{"formula": "Cs2Rb2HgBi2(11-20) slab", "sg": "R-3m, rhombohedral", "case": "12.7 Å film", "xc": "LDA", "remark": "doubtful: it includes the strain energy of another functional's geometry", "surface energy [J/m2]": 0.22}
{"formula": "BaAg2GeS4(001) slab", "sg": "I222, orthorhombic", "case": "4.0 Å film", "xc": "HSE06", "calculated band gap [eV]": 3.15, "experiment": "bulk BaAg2GeS4 (I-42m): band gap 2.02 eV (powder, UV-Vis-NIR diffuse reflectance)"}
{"formula": "Ca6FeN5", "sg": "P63/mcm", "case": "neutral N interstitial, 24-atom cell", "xc": "PBEsol+DMFT", "largest lasting moment of a d shell in the paramagnet [μB]": 2.552, "largest instantaneous moment of a d shell [μB]": 2.821}
{"formula": "Pd3Ge4", "sg": "R-3m", "case": "(11-20) surface, 9.8 Å film", "xc": "HSE06", "remark": "doubtful: it includes the strain energy of another functional's geometry", "surface energy [J/m2]": 0.92}